Computed values

HSE06 hybrid DFT gives Hf5Ga2C3 in #166 (P = 8 GPa) a DOS near E_F (about ±0.2 eV) of 0.208 states/eV per atom.
SOGGA predicts that VNbMoP3 in #146 ((0001)-plane biaxial strain: +1.6%, cell clamped out of plane) has a DOS near E_F (about ±0.2 eV) of 0.493 states/eV per atom, an E_strained − E_unstrained of 8.670 meV atom⁻¹ and an average in-plane normal stress (+ tensile, − compressive) of 6.216 GPa.
BEEF-vdW gives Ta3S2 in #139 a DOS near E_F (about ±0.2 eV) of 0.443 states/eV per atom.
TM gives Ir4CuAl3 in P4/mmm a DOS near E_F (about ±0.2 eV) of 0.342 states/eV per atom.
vdW-DF3-opt1 gives rock-salt ZrN in #225 (+3% uniaxial deformation along [111], cell otherwise fixed) a DOS near E_F (about ±0.2 eV) of 0.340 states/eV per atom, an average Fermi velocity of 9.730 10⁵ m/s, an E_strained − E_unstrained of 13.58 meV atom⁻¹ and a tension-positive uniaxial stress of 12.12 GPa.
r2SCAN+SOC predicts that fluorite-type PtSn2 has a DOS near E_F (about ±0.2 eV) of 0.314 states/eV per atom and an average Fermi velocity of 8.592 10⁵ m/s.
DFT-LDA gives RuPtP in #216 a DOS near E_F (about ±0.2 eV) of 0.331 states/eV per atom, an average Fermi velocity of 8.713 10⁵ m/s, a Voigt–Reuss–Hill shear modulus of 101.0 GPa, a Hill-averaged Young's modulus of 270.0 GPa, a c11 of 544.8 GPa and a c12 of 139.9 GPa.
Experiment gives unstrained NbCo2Al (Fm-3m) an ordered moment of 0.67 μB (for Co). r2SCAN meta-GGA gives L21 NbCo2Al (+0.8% (001) biaxial strain) a DOS near E_F (about ±0.2 eV) of 0.212 states/eV per atom, an average Fermi velocity of 4.514 10⁵ m/s, a spin polarisation of the electronic states near the Fermi level of 99.97 %, a largest atomic spin magnetic moment of 1.194 μB, an E_strained − E_unstrained of 1.663 meV atom⁻¹ and an average in-plane normal stress (+ tensile, − compressive) of 2.551 GPa.
r2SCAN meta-GGA predicts that Sn3GeSi2 in #44 has a DOS near E_F (about ±0.2 eV) of 0.025 states/eV per atom.
HISS predicts that VCo3Al2 in #123 (+1.2% [001] uniaxial strain) has a DOS near E_F (about ±0.2 eV) of 0.338 states/eV per atom, a spin polarisation of the electronic states near the Fermi level of -20.51 % and a largest atomic spin magnetic moment of 1.682 μB.
HSE06 hybrid DFT gives Li3Ru in #194 (same cell size and shape as Mg3Ru) a DOS near E_F (about ±0.2 eV) of 0.489 states/eV per atom, a spin polarisation of the electronic states near the Fermi level of -51.60 % and a largest atomic spin magnetic moment of 2.037 μB.
In experiments on unstrained NiSi2 (Fm-3m), the plasma energy is 4.6 eV. GGA-PBEsol gives NiSi2 in #225 (+3% [110] uniaxial strain) a DOS near E_F (about ±0.2 eV) of 0.296 states/eV per atom, an average Fermi velocity of 6.528 10⁵ m/s, an orientationally averaged unscreened plasma frequency of 5.585 eV, a bulk resistivity × MFP, directional mean of 12.66 10⁻¹⁶ Ω m², an E_strained − E_unstrained of 4.583 meV atom⁻¹ and a tension-positive uniaxial stress of 3.990 GPa.
r2SCAN-L gives AuIn2 in #225 ((110)-plane biaxial strain: +1%, cell clamped out of plane) a DOS near E_F (about ±0.2 eV) of 0.355 states/eV per atom, an average Fermi velocity of 11.62 10⁵ m/s, an E_strained − E_unstrained of -0.402 meV atom⁻¹ and an average in-plane normal stress (+ tensile, − compressive) of 1.096 GPa.
AM05 gives VRuCoSi3 in #160 a DOS near E_F (about ±0.2 eV) of 0.669 states/eV per atom.
vdW-DF3-opt1 predicts that HfZrMoAu in #99 has a DOS near E_F (about ±0.2 eV) of 0.746 states/eV per atom and an average Fermi velocity of 4.151 10⁵ m/s.
DFT-LDA gives Co2GaGe in #225 (+4.5% (001) biaxial strain) a DOS near E_F (about ±0.2 eV) of 0.786 states/eV per atom, an average Fermi velocity of 2.816 10⁵ m/s, a spin polarisation of the electronic states near the Fermi level of -24.41 %, a largest atomic spin magnetic moment of 0.332 μB, an E_strained − E_unstrained of 34.42 meV atom⁻¹ and an average in-plane normal stress (+ tensile, − compressive) of 9.028 GPa.
HSE06 hybrid DFT gives HfAu4Al in #65 a DOS near E_F (about ±0.2 eV) of 0.122 states/eV per atom.
r2SCAN+SOC gives RuNi in #59 a DOS near E_F (about ±0.2 eV) of 1.056 states/eV per atom and an average Fermi velocity of 3.467 10⁵ m/s.
HSEsol predicts that Pt2Al3 in I4/mmm has a DOS near E_F (about ±0.2 eV) of 0.187 states/eV per atom.
HSE06 hybrid DFT predicts that Mn3PtN antiperovskite (remark: not the ground state) has a DOS near E_F (about ±0.2 eV) of 0.484 states/eV per atom, a spin polarisation of the electronic states near the Fermi level of -76.23 % and a largest atomic spin magnetic moment of 3.777 μB.
PBEsol+SOC predicts that FeNi2MgN in #123 has a DOS near E_F (about ±0.2 eV) of 1.049 states/eV per atom, a largest atomic spin magnetic moment of 1.766 μB and a magnitude of the largest atomic orbital magnetic moment of 0.096 μB.
LDA (VWN) predicts that Ta3Ni2 in #139 has a DOS near E_F (about ±0.2 eV) of 0.752 states/eV per atom.
GGA-PBEsol gives LuIr in P63/mmc (+1.2% uniaxial strain along [0001]) a DOS near E_F (about ±0.2 eV) of 0.941 states/eV per atom, an average Fermi velocity of 3.588 10⁵ m/s, an E_strained − E_unstrained of 1.148 meV atom⁻¹ and a tension-positive uniaxial stress of 1.166 GPa.
WC predicts that MoB3 in R-3m (+1.6% biaxial strain in the (0001) plane) has a DOS near E_F (about ±0.2 eV) of 0.120 states/eV per atom.